{"compound": "full-Heusler Ga2IrLi", "system": "-3% (001) biaxial strain", "method": "r2SCAN meta-GGA", "average DOS within approximately ±0.2 eV of the Fermi level [states/eV per atom]": 0.357, "mean Fermi speed [10⁵ m/s]": 8.383, "avg. in-plane stress (+ = tension) [GPa]": -0.879}
{"compound": "antiperovskite BInSc3", "space_group": "Pm-3m", "method": "r2SCAN meta-GGA", "average DOS within approximately ±0.2 eV of the Fermi level [states/eV per atom]": 0.881}
{"compound": "Ga3AlAsSb3", "space_group": "P3m1", "system": "-1% biaxial strain in the (10-10) plane", "method": "GGA-PBEsol", "average DOS within approximately ±0.2 eV of the Fermi level [states/eV per atom]": 0.035}
{"compound": "S2Ta", "system": "2D sheet", "method": "DFT-LDA", "average DOS within approximately ±0.2 eV of the Fermi level [states/eV per atom]": 0.728}
{"compound": "Al3Mo", "space_group": "I4/mmm", "system": "+1.6% strain along [110], no Poisson relaxation", "method": "GGA-PBEsol", "average DOS within approximately ±0.2 eV of the Fermi level [states/eV per atom]": 0.794, "mean Fermi speed [10⁵ m/s]": 2.927, "E_strained − E_unstrained [meV atom⁻¹]": 3.610, "uniaxial stress (tension positive) [GPa]": 4.763}
{"compound": "corundum-type Mn2O3", "method": "LAK", "average DOS within approximately ±0.2 eV of the Fermi level [states/eV per atom]": 0.430, "maximum atom-resolved spin moment [μB]": 3.766, "experiment": "Mn2O3 (Pbca): ordered moment = 3.1 μB (for Mn, 2 K, neutron powder diffraction)"}
{"compound": "Ca2Cl5Hf2Si", "space_group": "Immm", "method": "GGA-PBE", "remark": "doubtful", "average DOS within approximately ±0.2 eV of the Fermi level [states/eV per atom]": 0.221}
{"compound": "ZrNb3Si4", "space_group": "Pm", "method": "LAK", "average DOS within approximately ±0.2 eV of the Fermi level [states/eV per atom]": 0.484}
{"compound": "4H-Au", "space_group": "P63/mmc", "method": "r2SCAN meta-GGA", "average DOS within approximately ±0.2 eV of the Fermi level [states/eV per atom]": 0.274}
{"compound": "Hf5Nb", "space_group": "Pmm2", "system": "in the unit cell of Ti5Nb", "method": "GGA-PBEsol", "average DOS within approximately ±0.2 eV of the Fermi level [states/eV per atom]": 0.912}
{"compound": "Ag3Li3Sn2", "space_group": "Pmm2", "method": "GGA-PBE", "average DOS within approximately ±0.2 eV of the Fermi level [states/eV per atom]": 0.265, "isotropic shear modulus μ (Hill approximation) [GPa]": 24.95, "Young's modulus E in the Hill approximation [GPa]": 64.50}
{"compound": "MoNbS3Se", "system": "2D sheet, -0.75% uniaxial strain along the shortest lattice vector", "method": "GGA-PBE", "average DOS within approximately ±0.2 eV of the Fermi level [states/eV per atom]": 0.476, "E_strained − E_unstrained [meV atom⁻¹]": 0.590, "uniaxial stress as force per unit width (positive for tension) [N/m]": -0.794}
{"compound": "ordered W0.6Mo0.4", "space_group": "Fmmm", "system": "-2.4% (100) biaxial strain", "method": "TPSS", "average DOS within approximately ±0.2 eV of the Fermi level [states/eV per atom]": 0.501}
{"compound": "HfMo2N4W", "space_group": "P2/m", "system": "under +4.5% shear between [010] and [100]", "method": "GGA-PBE", "average DOS within approximately ±0.2 eV of the Fermi level [states/eV per atom]": 0.451, "E_strained − E_unstrained [meV atom⁻¹]": 9.514, "stress in shear [GPa]": 6.380}
{"compound": "Ga3N2As", "space_group": "Imm2", "method": "SCAN", "average DOS within approximately ±0.2 eV of the Fermi level [states/eV per atom]": 0.033}
{"compound": "Te4TiV", "system": "2D sheet", "method": "GGA-PBEsol", "average DOS within approximately ±0.2 eV of the Fermi level [states/eV per atom]": 0.602, "degree of spin polarisation around EF [%]": 28.71, "maximum atom-resolved spin moment [μB]": 1.121}
{"compound": "Li2InPb", "space_group": "Fm-3m", "method": "GGA-PBE", "remark": "doubtful: the k-mesh, or the interpolation on it, may be too coarse", "average DOS within approximately ±0.2 eV of the Fermi level [states/eV per atom]": 0.349, "mean Fermi speed [10⁵ m/s]": 11.41}
{"compound": "RbMnTe2", "space_group": "I-4m2", "method": "GGA-PBEsol", "average DOS within approximately ±0.2 eV of the Fermi level [states/eV per atom]": 0.405, "mean Fermi speed [10⁵ m/s]": 3.936, "degree of spin polarisation around EF [%]": 99.95, "maximum atom-resolved spin moment [μB]": 3.753}
{"compound": "N4NbTiZr2", "space_group": "Pmmm", "method": "DFT-LDA", "average DOS within approximately ±0.2 eV of the Fermi level [states/eV per atom]": 0.394}
{"compound": "Ge5Sn", "space_group": "I-4m2", "method": "GGA-PBE", "average DOS within approximately ±0.2 eV of the Fermi level [states/eV per atom]": 0.059}
{"compound": "AlCCr", "space_group": "R-3m", "method": "DFT-LDA", "average DOS within approximately ±0.2 eV of the Fermi level [states/eV per atom]": 0.809}
{"compound": "In3SbTe6", "space_group": "R3m", "system": "in the unit cell of Bi3SbTe6", "method": "PBE+D3(BJ)", "remark": "doubtful", "average DOS within approximately ±0.2 eV of the Fermi level [states/eV per atom]": 0.263}
{"compound": "ReS2Se2Ti", "space_group": "P-6m2", "system": "-2.25% (0001) biaxial strain", "method": "PBE+D3(BJ)", "average DOS within approximately ±0.2 eV of the Fermi level [states/eV per atom]": 0.824, "degree of spin polarisation around EF [%]": 6.67, "E_strained − E_unstrained [meV atom⁻¹]": 7.904, "avg. in-plane stress (+ = tension) [GPa]": -2.558}
{"compound": "AuCuGe2Zn2", "space_group": "R3m", "system": "[0001] axis strained uniaxially by -3%", "method": "optB88-vdW", "average DOS within approximately ±0.2 eV of the Fermi level [states/eV per atom]": 0.299}
{"compound": "TiNi2AuZn2", "space_group": "P4mm", "system": "-2.4% biaxial strain in the (100) plane, other dimensions held", "method": "GGA-PBE", "average DOS within approximately ±0.2 eV of the Fermi level [states/eV per atom]": 0.706, "avg. in-plane stress (+ = tension) [GPa]": -7.844}
{"compound": "C3Ge2Si5", "space_group": "Imm2", "system": "+1% (001) biaxial strain", "method": "GGA-PBEsol", "average DOS within approximately ±0.2 eV of the Fermi level [states/eV per atom]": 0.153, "E_strained − E_unstrained [meV atom⁻¹]": 1.732, "avg. in-plane stress (+ = tension) [GPa]": 2.258}
{"compound": "RuO2", "space_group": "P42/mnm", "system": "at 6 GPa", "method": "WC", "average DOS within approximately ±0.2 eV of the Fermi level [states/eV per atom]": 0.529}
{"compound": "C3Ge2Pb5", "space_group": "P3m1", "method": "r2SCAN meta-GGA", "average DOS within approximately ±0.2 eV of the Fermi level [states/eV per atom]": 0.265}
{"compound": "3C-BaO3Ru", "system": "[111] axis strained uniaxially by +2%", "method": "revPBE", "remark": "doubtful", "average DOS within approximately ±0.2 eV of the Fermi level [states/eV per atom]": 0.503, "maximum atom-resolved spin moment [μB]": 1.166}
{"compound": "body-centered cubic Nb", "method": "GGA-PBE", "average DOS within approximately ±0.2 eV of the Fermi level [states/eV per atom]": 1.541, "mean Fermi speed [10⁵ m/s]": 5.524}
{"compound": "Co2Pt3Ni", "space_group": "C2/m", "method": "GGA-PBEsol", "average DOS within approximately ±0.2 eV of the Fermi level [states/eV per atom]": 1.094, "degree of spin polarisation around EF [%]": -63.78, "maximum atom-resolved spin moment [μB]": 1.865}
{"compound": "CGe2Si3", "space_group": "P3m1", "system": "-0.5% (10-10) biaxial strain", "method": "GGA-PBEsol", "average DOS within approximately ±0.2 eV of the Fermi level [states/eV per atom]": 0.142, "E_strained − E_unstrained [meV atom⁻¹]": 0.570, "avg. in-plane stress (+ = tension) [GPa]": -1.030}